When Ag1 Pt3 Ru4 in P2/m, No. 10 is calculated with GGA-PBEsol, the density is 15.88 g/cm^3, the mean nearest-neighbour distance is 2.659 Å, the a is 5.455 Å, the b-axis lattice constant is 2.707 Å, the c lattice constant is 7.771 Å and the conventional-cell β is 90.50 deg.
We ran r²SCAN+D3(BJ) on Ga2 O11 Si3 Sn1 in P1, No. 1 and found that its density is 3.757 g/cm^3, its mean nearest-neighbour distance is 1.684 Å, its a is 5.256 Å, its b-axis lattice constant is 5.298 Å, its c lattice constant is 9.400 Å and its mean Ga-site bond distance (CN = 5) is 1.926 Å.
When Ag1 Li3 Lu4 Se8 in P-3m1, No. 164 is calculated with r²SCAN, the density is 6.702 g/cm^3, the mean nearest-neighbour distance is 2.813 Å, the a is 7.916 Å, the c lattice constant is 6.668 Å and the mean Se-site bond distance (CN = 6) is 2.829 Å.
When iron(II) carbodiimide in P6<sub>3</sub>/mmc, No. 194 is calculated with r²SCAN (remark: not the ground state), the density is 3.855 g/cm^3, the mean nearest-neighbour distance is 1.463 Å, the a is 3.148 Å, the c lattice constant is 9.622 Å and the mean Fe-site bond distance (CN = 6) is 2.165 Å. When FeCN2 (P63/mmc) is measured, a = 3.269, c = 9.401 Å (293 K, diffraction).
When Co1 La1 in Cmcm, No. 63 is calculated with r²SCAN, the density is 7.164 g/cm^3, the mean nearest-neighbour distance is 2.613 Å, the a is 3.944 Å, the b-axis lattice constant is 12.06 Å, the c lattice constant is 3.857 Å and the mean La-site bond distance (CN = 7) is 3.069 Å.
When C<sub>7</sub>H<sub>3</sub>F<sub>2</sub>Bi in P2<sub>1</sub>/m, No. 11 is calculated with r²SCAN+D3(BJ), the density is 3.198 g/cm^3, the mean nearest-neighbour distance is 1.298 Å, the b-axis lattice constant is 7.535 Å, the conventional-cell β is 93.99 deg and the mean first-shell distance ⟨R⟩ for the Bi site is 2.159 Å.
When La2NSF in C2/m is calculated with r²SCAN, the density is 5.313 g/cm^3, the mean nearest-neighbour distance is 2.518 Å, the a is 13.70 Å, the b-axis lattice constant is 4.034 Å, the c lattice constant is 9.802 Å and the conventional-cell β is 127.7 deg.
When Ag2 Mg1 Se1 Sn1 Te3 in Amm2, No. 38 (Cm atomic arrangement with 42% mixed pairs) is calculated with r²SCAN, the density is 5.331 g/cm^3, the mean nearest-neighbour distance is 2.709 Å, the a is 8.864 Å, the b-axis lattice constant is 8.977 Å and the c lattice constant is 12.85 Å.
When ZrCu2Pb in P63/mmc is calculated with r²SCAN, the density is 10.00 g/cm^3, the mean nearest-neighbour distance is 2.583 Å, the a is 4.363 Å, the c lattice constant is 8.569 Å and the mean Pb-site bond distance (CN = 6) is 2.685 Å.
When Pb5H10N2Te2 in C2/c (at 6 GPa) is calculated with r²SCAN+rVV10, the density is 7.831 g/cm^3, the mean nearest-neighbour distance is 1.599 Å and the mean Pb-site bond distance (CN = 2) is 2.100 Å.
We ran r²SCAN on As1 Ba1 O6 Rh1 in P-31c, No. 163 and found that its density is 5.307 g/cm^3, its mean nearest-neighbour distance is 1.950 Å, its a is 5.073 Å, its c lattice constant is 11.55 Å and its mean As-site bond distance (CN = 6) is 1.845 Å.
We ran r²SCAN on In4NP2As in P3m1 and found that its density is 5.343 g/cm^3, its mean nearest-neighbour distance is 2.425 Å, its a is 4.052 Å, its c lattice constant is 13.34 Å and its mean first-shell distance ⟨R⟩ for the In site is 2.487 Å.
We ran GGA-PBEsol on lanthanum carbide in C2/m, No. 12 and found that its density is 5.952 g/cm^3, its mean nearest-neighbour distance is 1.730 Å, its a is 5.461 Å, its b-axis lattice constant is 5.406 Å, its c lattice constant is 6.343 Å and its conventional-cell β is 103.8 deg. As measured, LaC2 (CaC2 type, I4/mmm) has a density of 5290 kg/m³, or 5.29 g/cm³.
We ran r²SCAN on Al1 C2 Ge1 W4 in P-6m2, No. 187 and found that its density is 13.42 g/cm^3, its mean nearest-neighbour distance is 2.275 Å, its a is 3.075 Å, its c lattice constant is 12.98 Å and its mean W-site bond distance (CN = 3) is 2.125 Å.
We ran r²SCAN on Cu2 Ga1 Mn1 in P4/mmm, No. 123 (remark: not the ground state) and found that its density is 7.998 g/cm^3, its mean nearest-neighbour distance is 2.630 Å, its a is 3.782 Å, its c lattice constant is 3.655 Å and its shortest interatomic distance involving Cu is 2.630 Å.
We ran r²SCAN on CaCo2As2 in I4/mmm and found that its density is 6.303 g/cm^3, its mean nearest-neighbour distance is 2.477 Å, its a is 4.007 Å, its c lattice constant is 10.10 Å and its mean As-site bond distance (CN = 4) is 2.309 Å. In the lab, CaCo2As2 (I4/mmm) shows c = 10.273 Å (ThCr2Si2-type collapsed tetragonal, x-ray diffraction).